DFT results

Calculations on GeSi4Cl2 (P-3m1) with r2SCAN+D4 yield an E_f of -0.46 eV per atom. Calculations on triclinic Ca12Ga8Al3Si12AsN36 (P1) with r2SCAN yield a ρ of 3.90 g/cm^3, a decomposition energy (negative if stable) of 37 meV per atom and a cohesive energy of 5.24 eV per atom. With r2SCAN, we obtain for cubic In2SiF6 (Fm-3m) a magnetic moment of 0.00 μ_B/atom. With r2SCAN, we obtain for monoclinic Na10TaGaP6 (P2_1) an elastic shear modulus of 19 GPa and a Young's modulus E of 49 GPa. Measurements on AlAsO4 (P3121) find a volume of 13.63 Å³/atom (293 K, diffraction). With r2SCAN+rVV10, we obtain for tetragonal AlAsO4 (I4_1md) a volume of 8.9 Å³ per atom. With r2SCAN, we obtain for orthorhombic NaSr4SiS4 (Ccce) an E_f of -1.96 eV per atom. Calculations on orthorhombic Ca5YGe3 (Imm2) (compare: mixture) with LDA yield a volume in the local-density approximation of 27.99 Å³ per atom and a LDA formation energy of -0.645 eV per atom. With r2SCAN, harmonic, we obtain for orthorhombic LaIrO3 (Pnma) a r2SCAN wavenumber of the lowest Γ-point optical phonon (negative when imaginary) of 68 cm-1, a maximum Γ-point phonon frequency ω_max (r²SCAN, no non-analytic term correction) of 628 cm-1, a DFT (r2SCAN) frequency of the lowest-lying period-doubling lattice mode (imaginary taken as negative) of 40 cm-1, a r²SCAN minimum phonon frequency (negative if imaginary, otherwise set to 0) of 0 cm-1, a highest frequency in the r²SCAN phonon dispersion of 628 cm-1 and a r²SCAN mean phonon frequency of 309 cm-1. With r2SCAN, we obtain for hexagonal Hf3Ta2Si3B (P6_3/mcm) a volume of 15.7 Å³ per atom. Calculations on monoclinic HgGeSiO5 (C2/c) with r2SCAN yield an electronic part of the relative permittivity at the r²SCAN level of 3.87. With r2SCAN, we obtain for a (0001) slab of rhombohedral Hf11N12 (R-3m) (remark: on (0001), with the saddle 0.15 eV below the gas) an E_a(H2O(g) dissociative adsorption, r2SCAN) of 0.00 eV. With r2SCAN+rVV10, we obtain for a (111) slab of cubic La4Re6O19 (I23) a surface energy of 1.66 J/m². Calculations on a (111) slab of tetragonal Pt2CuIn (P4/mmm) (sites: 2) with the study of adsorption in the RPA (on RPBE's orbitals and structures) yield a RPA site-preference energy of CO (top minus best other site) of -0.08 eV. Calculations on RbTiTe2 (R-3m) with PBEsol yield an elastic shear modulus of 20 GPa and a Young's modulus E of 51 GPa. With r2SCAN, we obtain for RhCdIn (Fddd) a ρ of 9.27 g/cm^3, a decomposition energy (negative if stable) of 56 meV per atom, a cohesive energy of 3.29 eV per atom and a DOS at E_F of 0.44 per eV per atom. With G₀W₀@r2SCAN, we obtain for InBH4 (F-43m) a computed QP gap at the G0W0 level of 4.92 eV. Calculations on a (110) slab of tetragonal Ca8As2S5 (I4/mmm) with r2SCAN yield a surface energy of 0.55 J/m². With r2SCAN+rVV10, we obtain for a (010) slab of monoclinic Rb2CrSe3 (C2/m) a surface energy of 0.26 J/m². With r2SCAN, we obtain for a (01-12) slab of rhombohedral Ba2Pt3Ag6Cd8 (R-3m) an E_vac − E_F of 3.72 eV. With r2SCAN, we obtain for cubic Cs4Na2Gd2H3F9 (Pm-3m) (remark: the magnetic order is undecided) a largest site-resolved magnetic moment of 6.83 μ_B, a magnetisation μ_0M of 0.43 T and a magnetic energy difference ΔE = E_other − E_FM (lowest-energy other order) of 0.0 meV per magnetic atom. Calculations on a (010) slab of monoclinic Cd16Zn15InPTe31 (Cm) with r2SCAN yield a surface energy of 0.28 J/m². With r2SCAN, we obtain for hexagonal ReBeCN (P6_3mc) a volume of 8.9 Å³ per atom. With r2SCAN, we obtain for orthorhombic Ag12Al5B (Amm2) a magnetic moment of 0.00 μ_B/atom. With r2SCAN, we obtain for trigonal Ti29N30 (P3m1) an E_f of -1.89 eV per atom. With r2SCAN, we obtain for orthorhombic Ir3PtSn4 (Pmna) an elastic shear modulus of 60 GPa and a Young's modulus E of 160 GPa. With r2SCANh, we obtain for chalcopyrite CuBS2 a volume of 14.1 Å³ per atom. Calculations on a (10-3) slab of monoclinic TaSe2S (P2_1/m) with r2SCAN (remark: perhaps lowered by a distortion) yield a surface energy of 0.01 J/m². With r2SCAN, we obtain for a (100) slab of tetragonal InB3P4 (I-42m) an ionization potential of 5.48 eV. Calculations on hexagonal Ho3Er3Ta4B20 (P6/mmm) with r2SCAN+rVV10 yield a ρ of 10.31 g/cm^3, a decomposition energy (negative if stable) of 1 meV per atom and a DOS at E_F of 0.13 per eV per atom. Measurements on RbAuCl4 (C2/c) find an optical gap of 2.37 eV (layered ABX4 type, monoclinic, powder absorption spectroscopy). With HSE06, we obtain for monoclinic RbAuCl4 (C2/c) a computed smallest direct gap of 3.20 eV and a computed fundamental gap including spin–orbit effects of 3.16 eV. Calculations on orthorhombic InSe (Pnnm) with HSE06 with spin-orbit coupling yield a HSE06 direct–fundamental gap difference including SOC of 0.69 eV and a decrease in the HSE06 bandgap on including SOC of 0.01 eV. With r2SCAN, we obtain for tetragonal ordered Mg0.25Cd0.25Zn0.5Se (I-4) a volume of 25.0 Å³ per atom.